First-principles data

## O3-RhNaO₂
HSE06@PBE results
theoretical band gap: 3.04 eV
experiment: band gap = 1.8 eV (298 K, UV-vis diffuse reflectance)

## rhombohedral GaAlN₂ (R3̄m)
WC results
theoretical band gap: 2.25 eV

## Sc2AlN3 (I4/mmm)
optB88-vdW results
theoretical band gap: 0.35 eV

## GeSSe (P3m1), -1.5% uniaxial strain along [0001]
hybrid DFT (HSE06) results
theoretical band gap: 0.69 eV

## trigonal WVTa₂C₂ (P3m1)
DFT (r2SCAN) results
theoretical band gap: 0.00 eV

## trigonal PdCs₂C₂ (P3̄m1)
revPBE results
theoretical band gap: 1.68 eV

## zinc-blende InP (F-43m), +1.5% biaxial strain in the (001) plane
GW (G₀W₀@LDA) results
theoretical band gap: 1.06 eV
experiment: unstrained InP (cubic (-43m), F-43m): band gap = 1.35 eV

## tetragonal Al₅AgTa₂ (P4/mmm), on the lattice of Ta2CuAl5
r2SCAN+D3(BJ) results
theoretical band gap: 0.00 eV

## cubic CaP₆ (Pm3̄m)
hybrid DFT (HSE06) results
theoretical band gap: 0.00 eV

## alpha-B (R-3m), -2.4% biaxial strain in the (10-10) plane
GW (G₀W₀@PBE) results
theoretical band gap: 1.83 eV
experiment: unstrained B (phase not stated): band gap = 1.5 eV (approximate)

## rutile HfO₂ (P4₂/mnm)
HSE06@PBE results
theoretical band gap: 5.84 eV
experiment: HfO2 (phase not stated): band gap = 5.6 eV (approximate, gate dielectric)

## tetragonal AlRu₂Mo₃ (P4/mmm)
DFT (PBEsol) results
theoretical band gap: 0.00 eV